Computed values

r2SCAN run on orthorhombic NbPt2 (Immm, #71) finished: lattice constant a = 2.807 Å, lattice constant b = 3.971 Å, lattice constant c = 8.518 Å, density = 16.90 g/cm³, mean distance to the nearest neighbour = 2.802 Å [experimental value: a = 2.801, b = 3.951, c = 8.459 Å (diffraction, on the paper's own axes)]
rVV10 run on rhombohedral CsTiS2 (R3m, #160) (remark: doubtful) finished: density of states within about 0.2 eV of the Fermi level = 0.483 states/eV per atom, mean Fermi velocity = 1.761 10⁵ m/s
HSEsol run on monoclinic Cu5Au5Sn2 (P2, #3) finished: density of states within about 0.4 eV of the Fermi level = 0.228 states/eV per atom
rev-vdW-DF2 run on WMoS2Se2 (R3m) finished: volume = 19.1 Å³ per atom
r²SCAN+D3(BJ) run on VNi2Te6 (C2/m), at 3 GPa finished: net moment = 0.22 μB per atom
PBEsol+D3(BJ) run on orthorhombic Cs3NaSe4 (Immm, #71) (remark: doubtful: the gap is so narrow that the bands may be inverted) finished: mean electron mass = 0.30 electron masses
MACE-MPA-0 (machine-learned potential) run on orthorhombic LaNiGaSi (Cmcm, #63) finished: lowest optical phonon at the zone centre (negative if imaginary) = 70.58 cm⁻¹
HSE06 run on rhombohedral RbCN (R3m, #160) finished: calculated smallest direct gap = 7.274 eV, hole mass (harmonic mean over directions) = 2.682 m_e
HSE06 run on orthorhombic Ba2ScBiTi2O9 (Cmmm, #65) finished: calculated band gap = 3.53 eV
HSE06+D3(BJ) run on tetragonal La2OS2 (P4/nmm, #129) finished: mean electron mass = 0.42 electron masses
PBEsol run on CaZrSe3 (Pnma) finished: volume = 23.9 Å³ per atom
r²SCAN+D3(BJ) run on triclinic C18H14O2Se2 (P-1, #2), in the unit cell of C18H14O2S2 (remark: doubtful) finished: mean electron mass = 1.18 electron masses
r2SCAN run on monoclinic Ge3SnC4 (Pm, #6) finished: lattice constant a = 4.760 Å, lattice constant b = 2.923 Å, lattice constant c = 8.185 Å, density = 5.625 g/cm³, mean distance to the nearest neighbour = 1.821 Å, β of the conventional cell = 94.33 °
r2SCAN run on monoclinic Sr2Pt6Si (C2/m, #12), +1.5% strain applied along the [100] axis finished: lattice constant a = 9.984 Å, lattice constant b = 5.673 Å, lattice constant c = 6.160 Å, density = 13.55 g/cm³, mean distance to the nearest neighbour = 2.581 Å, shortest distance from Pt to its first shell of neighbours = 2.447 Å
r2SCAN run on Pb5CdSe3Te3 (P3m1), -4.5% biaxial strain in the (11-20) plane finished: hole mass (harmonic mean over directions) = 0.223 m_e, mean in-plane stress, positive in tension = -4.129 GPa
MACE-MPA-0 (machine-learned potential) run on trigonal Pt2NiAuAl6 (P3m1, #156) (remark: without LO-TO splitting) finished: top optical phonon = 358 cm⁻¹
PBEsol run on MnTaMoIr (F-43m) finished: elastic constant C12 = 188.7 GPa, elastic constant C44 = 126.0 GPa, largest spin moment on one atom = 2.956 μB, Poisson's ratio (Hill average) = 0.307, longitudinal speed of sound in a polycrystal = 5.173 km/s, transverse speed of sound in a polycrystal = 2.728 km/s
HISS run on C34H54Te2 (P-1) finished: mean electron mass = 3.87 electron masses
HSE06 run on Bi2S3 (P21/m) finished: onset of strong absorption (10 per μm) = 2.458 eV, reflectance at 589 nm = 34.80 %, refractive index at 589 nm = 3.876, extinction coefficient at 589 nm = 0.064, refractive index at 193 nm = 0.973, extinction coefficient at 193 nm = 1.733
HSE06 run on NbW5Mo6 (Immm) finished: density of states within about 0.4 eV of the Fermi level = 0.361 states/eV per atom
PBEsol run on SrPbCo4C4 (I422) (remark: without LO-TO splitting) finished: top optical phonon = 950 cm⁻¹
HSE06+D3 run on tetragonal C4H8I4Sn (P-42_1c, #114) finished: lattice constant a = 9.501 Å, lattice constant c = 7.392 Å, density = 3.397 g/cm³, mean distance to the nearest neighbour = 1.396 Å, shortest distance from H to its first shell of neighbours = 1.087 Å, longest distance from H to its first shell of neighbours = 1.088 Å [experimental value: a = 9.402, c = 7.405 Å (298 K, diffraction)]
PBEsol run on Pd2Ni2SnGe (C2/m) finished: energy of formation = -0.40 eV per atom
rVV10 run on α-tetrathiafulvalene (C6H4S4), +1.5% biaxial strain parallel to (001), zero out-of-plane strain finished: hole mass (harmonic mean over directions) = 2.272 m_e